{"compound": "BAs", "space_group": "P63mc", "experimental value": "BAs (F-43m): volume = 13.63 Å³/atom (diffraction)", "method": "r2SCAN+rVV10", "volume [Å³/atom]": 13.6}
{"compound": "AlZnZrGe", "space_group": "I-4m2", "method": "r²SCAN", "volume [Å³/atom]": 17.2}